* MnGe2O5 (space group Pnma): hybrid DFT (HSE06) theoretical energy gap 2.4 eV
* BaHf2SnS6 (space group Pmn21, orthorhombic): HSEsol theoretical energy gap 1.5 eV
* Hg2MoO4 (space group P21/c, monoclinic): hybrid DFT (HSE06) theoretical energy gap 3.5 eV
* HfO2 (space group Pca21): hybrid DFT (HSE06) theoretical energy gap 6.1 eV; vs experimental value: HfO2 (amorphous): band gap = 5.7 eV (electron energy loss spectroscopy)
* AlSi2ON3 (space group P21/m, monoclinic): hybrid DFT (HSE06) theoretical energy gap 5.2 eV; vs experimental value: AlSi2ON3 (beta-sialon, P63/m): band gap = 6.2 eV (ceramic)
* ordered In0.5Ga0.5Se (space group P-6m2, hexagonal): HSE06+D3 theoretical energy gap 1.3 eV
* ordered In0.2Al0.8Sb (space group I-4, tetragonal): DD-RSH-CAM with spin-orbit coupling theoretical energy gap 1.6 eV
* ZrNb2 (space group P-3m1): r2SCAN+D4 theoretical energy gap 0.0 eV
* AgInSi2As4 (space group I-4, tetragonal): hybrid DFT (HSE06) theoretical energy gap 0.9 eV
* MgGe3Se6 (space group R3, rhombohedral): hybrid DFT (HSE06) theoretical energy gap 0.6 eV
* LaTiSiO4N (space group Cc, monoclinic): hybrid DFT (HSE06) theoretical energy gap 3.2 eV
* MgZn3Sb4 (space group P21): r2SCAN+rVV10 theoretical energy gap 0.5 eV